Computed values

Q: What does PBEsol give for V2SiN2S2 [P-6m2] (remark: doubtful)?
A: The elastic stiffness c44 is 132.0 GPa, the polycrystalline Poisson's ratio ν (Hill average) is 0.245, the polycrystalline P-wave velocity is 8.917 km s⁻¹, the transverse wave speed cT in a polycrystalline solid is 5.180 km s⁻¹ and the elastic-constant Debye temperature TD is 761.7 K.

Task: estimate the PBEsol result for tantalum vanadium tungsten silicide (TaV₂WSi₄) [Pmmm] (at 4 GPa).
Answer: average volume per atom 13.5 A^3/atom

Task: estimate the PBE result for hafnium zirconium selenide (HfZrSe₄) [P-4m2].
Answer: density 6.731 g/cm3, mean nearest-neighbour (NN) spacing 2.685 angstrom, a-axis lattice constant 4.629 angstrom, unit cell dimension c 6.742 angstrom and average of the 4 shortest interatomic distances from the Zr site 2.690 angstrom

Task: estimate the PBE result for Ba2ZrSnO6 [Fm-3m] (-1% biaxial strain in the (001) plane).
Answer: density 6.555 g/cm3, mean nearest-neighbour (NN) spacing 2.260 angstrom, shortest center-to-vertex distance in the Zr coordination polyhedron 2.089 angstrom, distance from Zr to its farthest first-shell neighbor 2.119 angstrom and out-of-plane strain normal to (001) 0.649 %

Task: estimate the PBEsol result for Li4SrSe2Cl2 [P4/mmm].
Answer: average volume per atom 23.3 A^3/atom

Task: estimate the PBE result for aluminum tantalum niobium oxide (Al₂TaNbO₈) [C2/m].
Answer: formation enthalpy -2.84 eV per atom

Task: estimate the PBE result for Hg₃Mg₅S₄Se₄ [R3m].
Answer: average volume per atom 26.4 A^3/atom

Task: estimate the PBEsol result for Ru2RhPt [P3m1] (-2.4% uniaxial strain along [1-100]) (remark: doubtful: the k-mesh, or the interpolation on it, may be too coarse).
Answer: density of electronic states g(E) within roughly 0.2 eV on either side of the Fermi level 1.187 states/eV per atom

Q: What does PBE give for rock-salt ZrN [Fm-3m] (at 10 GPa)?
A: The elastic stiffness c44 is 125.9 GPa, the polycrystalline Poisson's ratio ν (Hill average) is 0.260, the polycrystalline P-wave velocity is 8.310 km s⁻¹, the transverse wave speed cT in a polycrystalline solid is 4.734 km s⁻¹ and the elastic-constant Debye temperature TD is 690.1 K.
In experiments on ZrN (B1, Fm-3m) at ambient pressure, the Debye temperature is 515 K (calorimetric, computed per mole of metal atoms, not per mole of all atoms, low-temperature specific heat). In experiments on ZrN (Fm-3m) at ambient pressure, the Poisson's ratio is 0.22 (sound velocity). In experiments on ZrN (rock salt, Fm-3m) at ambient pressure, the C44 is 138 GPa.

Task: estimate the PBEsol result for Cu8SbAs3 [Amm2] (+1% biaxial strain in the (010) plane).
Answer: density of electronic states g(E) within roughly 0.4 eV on either side of the Fermi level 0.315 states/eV per atom

Task: estimate the HSE06@PBE result for cadmium zinc sulfide (CdZnS₂) [P3m1] (-3% biaxial strain in the (11-20) plane).
Answer: computed direct band gap 2.475 eV

Task: estimate the GFN1-xTB (tight binding) result for GeSi7 [Pm] (+2.4% uniaxial strain along [001], other dimensions held).
Answer: E_strain 5.617 meV/atom and uniaxial tensile stress (negative in compression) 3.285 GPa

Task: estimate the PBE result for In₂PSb [P3m1].
Answer: average volume per atom 31.3 A^3/atom

Task: estimate the PBEsol result for ZnAsS [Pnma].
Answer: density of electronic states g(E) within roughly 0.4 eV on either side of the Fermi level 0.216 states/eV per atom

Task: estimate the r²SCAN result for Sn₂SeTe [P4mm] (remark: doubtful: it includes the strain energy of another functional's geometry).
Answer: formation enthalpy 0.22 eV per atom

Q: What does PBE+U give for Mn₂SeO₄ [Fddd]?
A: The a-axis lattice constant is 6.346 angstrom, the b lattice parameter is 10.47 angstrom and the unit cell dimension c is 11.19 angstrom.

Q: What does PET-MAD-S 1.6 (machine-learned potential) give for SrSn2 [P6/mmm]?
A: The formation enthalpy is -0.48 eV per atom.

Q: What does PBE give for a 2D sheet of gallium nitride (GaN)?
A: The ionization potential (IP) is 5.30 eV.

Q: What does PET-OMAD-S (machine-learned potential) give for L12 Co₃Nb (-3% biaxial strain in the (001) plane) (remark: without LO-TO splitting)?
A: The highest phonon wavenumber at q = 0 (without LO–TO splitting) is 281 cm-1.

Task: estimate the PBE result for L12 Ni3Fe [Pm-3m] (+1.2% biaxial strain in the (001) plane).
Answer: magnetic moment per atom 1.19 μB per atom
As measured, unstrained Ni3Fe (Cu3Au type, Pm-3m) has a saturation moment per atom of 1.2 μB (ordered, approximate).

Q: What does revPBE give for CdHgSSe [Pmm2]?
A: The lowest zone-center optical phonon frequency (negative if imaginary) is 29.13 cm-1.

Q: What does PBE give for Al₄Ga₃P₄As₃ [R3m]?
A: The computed direct band gap is 1.186 eV.

Task: estimate the PBE+SOC result for magnesium cadmium zinc selenide (MgCdZn₂Se₄) [Pm].
Answer: formation enthalpy -0.79 eV per atom

Q: What does MACE-MPA-0 (machine-learned potential) give for SnSi₃O₈ [C2] (+3% biaxial strain in the (001) plane)?
A: The average in-plane stress (σxx + σyy)/2 (tensile > 0) is 2.474 GPa.